Crystal, Space group, System, Functional, Remark, Result, experiment
molybdenum sulfide selenide, C2/m, (100)-plane biaxial strain: +2%, PET-OMat-S+D3(BJ) (machine-learned potential), -, atomic volume 19 Å³ per atom, -
BaAl2HfO6, Imm2, -, MACE-MPA-0 (machine-learned potential), -, atomic volume 11 Å³ per atom, -
V5Mn5Si6, P31m, -, PBE, not the ground state, formation energy per atom -0.4 eV/atom, -
NbTiSi2, Cmmm, -, PBE, -, density of states within about 0.2 eV of the Fermi energy 0.566 states/eV per atom, -
Cd2ZnSeTe2, Imm2, -, PET-OMat-S (machine-learned potential), -, bulk modulus K 40 GPa, -
ordered HgS0.8Te0.2, I-4m2, (100)-plane biaxial strain: +3%, MACE-MPA-0 (machine-learned potential), -, atomic volume 30 Å³ per atom, -
ordered Ge0.75Si0.25O2, P2, +4.5% [100] uniaxial strain, HSE06@PBE, -, calculated E_g 3.7 eV, -
Na6LiAgS4, C2/m, -, PBEsol, -, atomic volume 23 Å³ per atom, -
ordered Pt2Ge0.5Sn0.5, P-6m2, -, rSCAN, -, formation energy per atom -0.3 eV/atom, -
C11b niobium disilicide, -, -, LDA, -, atomic volume 14 Å³ per atom, NbSi2 (P6222): volume 14.60 Å³/atom (diffraction)
ordered In0.4Al0.6As, R3m, -, GW (G₀W₀@PBE), -, calculated E_g 1.5 eV, -
W6PtAl, Pm-3, -, PET-OMat-S (machine-learned potential), -, formation energy per atom 0.0 eV/atom, -
Au2CuSn3, P-3m1, -2% [1-100] uniaxial strain, PET-OMat-S (machine-learned potential), -, atomic volume 22 Å³ per atom, -
MgZnGeSb2, P-6m2, external pressure of 1 GPa, r²SCAN, -, atomic volume 26 Å³ per atom, -
RuCo3Si4, R3, -, LDA, -, density of states within about 0.2 eV of the Fermi energy 0.747 states/eV per atom; highest spin magnetic moment among all atomic sites 0.000 μB, -
AlGaV2Se8, C2, "(001) in-plane biaxial strain of +1.5%, no out-of-plane cell relaxation", PBEsol, doubtful: the gap is so narrow that the bands may be crossed or inverted, calculated direct band gap 0.136 eV, -
ordered HgS0.75Te0.25, I-42m, (001)-plane biaxial strain: +2.4%, r²SCAN, -, atomic volume 29 Å³ per atom, -
ordered Ge0.5Si0.5O2, Cmmm, (001)-plane biaxial strain: -1%, PET-OMat-S (machine-learned potential), -, strain energy per atom 2.174 meV/atom; mean in-plane stress σ_∥ (positive = tensile) -4.043 GPa, -
CuAu-ordered Ga2SbAs, P-4m2, -0.5% biaxial strain in the (001) plane, PBE, -, atomic volume 27 Å³ per atom, -
spinel zinc chromite, -, -, r2SCANh, not the ground state, highest spin magnetic moment among all atomic sites 2.461 μB, -
SnZr2SiO8, Cmm2, -, SevenNet-0+D3(BJ) (machine-learned potential), -, formation energy per atom -2.7 eV/atom, -
K2S2O4ClF, Pm, "under uniaxial strain of -3% in the [100] direction, other dimensions fixed", LDA, doubtful, electron band mass 0.26 m_e, -
Nb2CAl MAX phase, -, -, MACE-MPA-0 (machine-learned potential), -, atomic volume 15 Å³ per atom, -
Pb2ZrTiO6, Pmm2, started as Pmm2, SevenNet-0 (machine-learned potential), -, atomic volume 14 Å³ per atom, -
InGaAl2Se6, R3, +1% [11-20] uniaxial strain, PBEsol, -, mean transverse normal strain -0.301 %, -
Co2NiAg, P3m1, -0.5% uniaxial strain along [0001], PET-OMat-S (machine-learned potential), -, strain energy per atom 0.223 meV/atom; axial stress under uniaxial loading (tensile positive) -1.125 GPa, -
MgBi2HfO6, R3, -, AM05, -, atomic volume 14 Å³ per atom, -
InGa3Al2N6, P-4m2, "+3% biaxial strain in the (001) plane, other dimensions held", HSE06@PBE, -, calculated direct band gap 2.172 eV, -
KCrAs, P4/nmm, -, r²SCAN, -, density of states within about 0.2 eV of the Fermi energy 0.667 states/eV per atom; highest spin magnetic moment among all atomic sites 2.874 μB, -
GeSSe, P3m1, -, r2SCAN+D3(BJ), -, atomic volume 21 Å³ per atom, -
face-centered cubic platinum, -, -, PBE, -, bulk modulus K 256 GPa, bulk modulus 278 GPa
HfTaMoC3, C2/c, -, PET-MAD-S 1.6 (machine-learned potential), -, formation energy per atom -0.6 eV/atom, -